We ran r²SCAN+rVV10 on SnMo3SiN5 (No. 147) and found that its calculated band gap is 0.00 eV. We ran r2SCAN meta-GGA on LaCu3O6 (No. 164) and found that its calculated band gap is 0.61 eV. We ran r2SCAN meta-GGA on MgBO2F (No. 29) and found that its calculated band gap is 6.66 eV. We ran HSE06 hybrid DFT on C3HBN (P-3m1) and found that its calculated band gap is 3.19 eV. We ran HSE06 hybrid DFT on Hf2ON2 (P1) and found that its calculated band gap is 3.10 eV. When olivine-type beryllium aluminate is calculated with HSE06 hybrid DFT, the calculated band gap is 8.38 eV. When it is measured, the band gap is 9.0 eV (approximate value). We ran r2SCAN meta-GGA on Ca3Y2Sb4 (Pc) and found that its calculated band gap is 0.32 eV. We ran r²SCAN+U on MgFeInO4 (No. 11) and found that its calculated band gap is 2.72 eV. When Pt2GaB2 (No. 164) is calculated with r2SCAN meta-GGA, the calculated band gap is 0.00 eV. We ran r2SCAN meta-GGA on YMo2N5 (No. 15) and found that its calculated band gap is 1.30 eV. We ran HSE06 hybrid DFT on Cs2HgSn (No. 120) and found that its calculated band gap is 0.00 eV. We ran r2SCAN meta-GGA on Rh2IrSn (No. 59) and found that its calculated band gap is 0.00 eV. We ran HSE06 hybrid DFT on Ca2Mn2P3H (Cmcm) and found that its calculated band gap is 0.99 eV. When MgF2 (P-62m) is calculated with r2SCAN meta-GGA, the calculated band gap is 7.57 eV. In experiments on MgF2 (P42/mnm), the band gap is 12.2 eV. We ran r2SCAN meta-GGA on Li4Cu9AlAs2Cl2 (No. 99) and found that its calculated band gap is 0.00 eV. When Cs2KZrSF5 (No. 107) is calculated with HSE06 hybrid DFT, the calculated band gap is 4.80 eV. We ran HSE06 hybrid DFT on La2MoO6 (No. 68) and found that its calculated band gap is 4.00 eV. As measured, La2MoO6 (I-42m) has a band gap of 3.65 eV (powder, absorption edge from reflection spectrum). When CuNi9O10 (No. 2) is calculated with r²SCAN+U+rVV10, the calculated band gap is 1.31 eV. When zinc-blende GeSi (ISPIN = 1) is calculated with r2SCAN meta-GGA, the calculated band gap is 0.78 eV. When Si0.5Ge0.5 (alloy, amorphous) is measured, the optical gap is 1.43 eV (film, hydrogenated a-Si,Ge:H, about 50 at.% Ge, magnetron sputtered, Tauc plot). When Fe11Ti4O20 (No. 15) is calculated with r²SCAN+U, the calculated band gap is 0.71 eV. We ran GW (G0W0 from HSE06) on K2NiF4-type barium orthostannate and found that its calculated band gap is 5.28 eV. We ran HSE06 hybrid DFT on HgAs2 (P-3m1) and found that its calculated band gap is 0.38 eV. When tritin tetroxide (No. 12) is calculated with HSE06 hybrid DFT, the calculated band gap is 1.81 eV. In experiments on Sn3O4 (phase not stated), the optical gap is 2.62 eV (hydrothermally grown microspheres). We ran r2SCAN meta-GGA on CoNi2Ge2 (No. 31) and found that its calculated band gap is 0.00 eV.